First-principles data

Zr3CN2 [P6_3/mmc, no. 194] | r2SCAN | formation energy -1.59 eV per atom
Hg4ZnSe4Te [Imm2], -2% biaxial strain in the (001) plane | GAM | energy relative to the unstrained cell 3.298 meV/atom | mean in-plane stress, positive in tension -0.773 GPa
Si5Te6 [C2/m, no. 12] | r2SCAN | formation energy 0.20 eV per atom
TiP2O6F2 [P-3, no. 147] | LDA | calculated band gap 3.18 eV
Hf2TiSe6 [C2/m] | HSEsol | calculated smallest direct gap 0.658 eV
La2Zr2Se7 [Fd-3m] | r2SCAN (remark: doubtful) | hole mass (harmonic mean over directions) 0.274 m_e
Li10SiP2Se12 [P4_2mc, no. 105], +1% uniaxial strain along [100] | HSE06 | lattice constant c 13.24 Å | density 3.263 g/cm³ | mean distance to the nearest neighbour 2.353 Å | shortest distance from P to its first shell of neighbours 2.190 Å | longest distance from P to its first shell of neighbours 2.218 Å | mean transverse strain -0.324 %
CdAsP [R3m] | HSE06 (remark: doubtful: it includes the strain energy of another functional's geometry) | formation energy 0.21 eV per atom
CuCs2H4 [I4/mmm, no. 139] | PBEsol | volume 22.7 Å³ per atom
SiO2 (silicon(IV) oxide) [P2_1, no. 4], +4.5% shear strain between [100] and [010] | HSE06 | calculated band gap 7.37 eV [expt.: unstrained SiO2 (phase not stated): band gap = 9.0 eV (300 K)]
Al2Mn3B2 [Cmmm, no. 65], spins alternating (100) planes | r2SCAN | density of states within about 0.4 eV of the Fermi level 0.436 states/eV per atom | largest spin moment on one atom 2.978 μB | energy relative to the ferromagnetic start 13.31 meV per Mn atom
CrS (chromous sulfide) [P6_3/mmc, no. 194], -1.2% biaxial strain in the (0001) plane | PBEsol+SOC | net magnetic moment 0.00 μB per atom
Ag3PS4 (silver orthothiophosphate) [I-42m, no. 121] | GLLB-SC | calculated band gap 2.17 eV [expt.: Ag3PS4 (Pmn21): band gap = 2.43 eV (powder, diffuse reflectance)]
PdCo2Fe5 [R3m, no. 160] | HSE06 | volume 12.7 Å³ per atom
Pt3Pd3Ge8 [P2/m, no. 10], P2/m order with 100% unlike pairs | PBEsol | volume 17.3 Å³ per atom
Ce5P4S [Immm] | PBEsol+U | net magnetic moment 0.20 μB per atom